Simulation summary

Calculations on a neutral Sn-on-Ge antisite (site 2 of 4) in SnGe4 (C2/m) (30-atom cell, Ge-rich) with PBE (remark: doubtful: it includes the strain energy of another functional's geometry) yield an energy of formation of 0.12 eV.
With HSE06@PBE, we obtain for phosphorus replacing sulfur (P(S)) in CdMgSSe (Pmm2) (1-in-8 replacement) a calculated largest eigenvalue gap in the neighborhood of the Fermi level of 1.190 eV, a calculated ε(lowest unoccupied) − ε(highest occupied) of 0.994 eV, a M_tot per cell of 1 μ_B and a largest single-site spin moment (m_max) of 0.220 μ_B.
Calculations on a sheet of InGaSe2 (P3m1) (3 layers) with HSE06@PBE yield a calculated lowest direct band-gap energy E_dir of 1.461 eV.
Experiment gives the (110) surface of GaP (F-43m) a surface energy of 1.9 J/m² (zinc-blende, (110) face). Calculations on the (110) surface of zinc-blende GaP (F-43m) (11.7 Å film) with CHGNet 0.3.0 (machine-learned potential) yield a γ_surf of 0.41 J/m2.
With WC, we obtain for the (100) surface of Al5P2As3 (I-4m2) (7.9 Å film) an EA of 4.25 eV.
With PBEsol, we obtain for a neutral N interstitial in In2NP (P3m1) (36-atom cell) a maximum host-atom displacement Δr_max of 0.543 Å.
With PBE0@PBE, we obtain for a bismuth disulfide(001) slab (C2/m) (film thickness 13.2 Å) an ionization potential of 5.66 eV.
With PET-MAD-S 1.6 (machine-learned potential), we obtain for the (100) surface of Si3CGe2 (Imm2) (5.4 Å film) a γ_surf of 1.23 J/m2.
Calculations on the (010) surface of FeNiB2 (Pmn21) (5.1 Å film) with PBEsol (remark: doubtful) yield a density of states N(E) averaged over approximately EF ± 0.2 eV of 0.804 states/eV per atom.
With SevenNet-0 (machine-learned potential), we obtain for the copper nickel oxide CuNi5O8 (F-43m) a volume of 10.2 A^3/atom.
With MACE-MPA-0 (machine-learned potential), we obtain for LiSbSn2O6 (R3) an elastic constant C44 of 44.48 GPa, a Poisson's ratio (Hill) of 0.296, a longitudinal wave velocity of the polycrystalline aggregate of 4.865 km s⁻¹, an isotropic aggregate VS of 2.618 km s⁻¹ and a θD from elastic constants of 370.6 K.
With optB88-vdW, we obtain for antimony replacing tellurium (Sb(Te)) (next to 3 Re) in ReMoS2Te2 (P3m1) (1-in-8 replacement) (remark: doubtful: it includes the strain energy of another functional's geometry) a ΔE_sub of -0.27 eV.
Calculations on the (010) facet of lithium tantalum niobium oxide Li2TaNbO6 (Amm2) (film thickness 10.0 Å) with PBE yield an EA of 4.53 eV.
Calculations on TiSnP2N6 (Imm2) with PET-OMat-S (machine-learned potential) yield a VRH shear modulus G of 71.62 GPa, an isotropic Young's modulus in the Voigt–Reuss–Hill (VRH) scheme of 187.7 GPa, a highest Γ-point phonon frequency of the simulation cell of 1049 cm⁻¹, a ΔH_mix relative to TiPN3 (Amm2) and SnPN3 (Amm2) of 9.476 meV/atom, a Poisson's ratio (Hill) of 0.310 and a longitudinal wave velocity of the polycrystalline aggregate of 8.253 km s⁻¹.
In experiments on Cu2SnS3 (Cc), the ionisation energy is 5.18 eV (powder, photoemission yield spectroscopy). With PBEsol, we obtain for a monoclinic dicopper tin trisulfide(010) slab (film thickness 17.1 Å) an ionization potential of 4.97 eV.
With r2SCAN+D3(BJ), we obtain for BiSbSeTe2 (R3m) an electron effective mass of 0.10 mₑ.
Calculations on Cu3Ti-type Cu3Sn with PBE yield a density of states N(E) averaged over approximately EF ± 0.2 eV of 0.266 states/eV per atom.
Calculations on TiGe3O8 (Cmmm) with PBEsol yield a unit-cell parameter a of 6.319 Å, a lattice constant b of 6.348 Å and a c-axis length of 5.829 Å.
Calculations on the (001) surface of NiAs2 (C2/c) (10.5 Å film) with PBEsol yield a work function φ of 4.91 eV.
Calculations on arsenic replacing sulfur (As(S)) (next to 1 Cd and 3 Mg) in cadmium magnesium sulfide Cd2MgS3 (P3m1) (1-in-12 replacement) with PBEsol yield a M_tot per cell of 0.998 μ_B and a largest single-site spin moment (m_max) of 0.289 μ_B.
With PBE, we obtain for a neutral vacant manganese site (Va(Mn)) (next to 4 Mn and 4 Si) in Heusler-type trimanganese silicide (cell size N_atoms = 32) (remark: doubtful) an average displacement of first-nearest-neighbor atoms away from the defect site of -0.119 Å and a maximum host-atom displacement Δr_max of 0.190 Å.
With PBEsol, we obtain for gallium replacing tin (Ga(Sn)) (next to 6 Se) in a sheet of Sn2Se3S (1-in-12 replacement) (remark: doubtful) a M_tot per cell of 0.999 μ_B.
With PBEsol, we obtain for the magnesium lanthanum tantalum oxide Mg2LaTaO6 (R-3) a lowest zone-center optical phonon frequency (negative if imaginary) of 75.29 cm⁻¹, a mean electronic dielectric constant ε∞ of 4.336, a n_avg (long-wavelength limit, mean over directions) of 2.082 and a ne − no of 0.060.
With PBEsol, we obtain for VNbO4 (I41md) a volume of 10.8 A^3/atom.
With PET-OMat-S+D3(BJ) (machine-learned potential), we obtain for germanium replacing antimony (Ge(Sb)) (next to 3 Se and 3 Te) in Sb2SeTe2 (R3m) (1-in-14 replacement) a ΔE_sub of -0.02 eV.
In experiments on bulk CuInSe2 (I-42d), the band gap is 1.04 eV (298 K). Calculations on a chalcopyrite copper indium selenide(110) slab (film thickness 12.2 Å) with LDA yield a calculated Eg of 0.40 eV.
Calculations on sodium lithium carbonate (C2/m) with PBE+D4 (remark: doubtful) yield a reciprocal of the direction-averaged inverse hole effective mass of 2.519 mₑ.
With PBEsol, we obtain for YScIn2N4 (R3m) a unit-cell parameter a of 3.313 Å and a c-axis length of 31.92 Å.
With WC, we obtain for a neutral vacant tin site (Va(Sn)) in YAuSn intermetallic (P63mc) (cell size N_atoms = 36) a density of states N(E) averaged over approximately EF ± 0.4 eV of 0.330 states/eV per atom.
With PBEsol, we obtain for the (010) facet of cobalt nickel boride CoNiB (Ima2) (film thickness 4.9 Å) a γ_surf of 3.20 J/m2.
With PBEsol, we obtain for a sheet of SnZrS2Se2 a work function φ of 6.16 eV.
With PBE, we obtain for tellurium replacing phosphorus (Te(P)) in MgCuPI (Pmm2) (12.5% Te doping) a unit-cell parameter a of 3.781 Å, a lattice constant b of 4.381 Å, a c-axis length of 6.509 Å, an average nearest-neighbor distance at the 4-coordinate dopant site of 2.709 Å and a per-atom volume change ΔV/V0 of 2.445 %.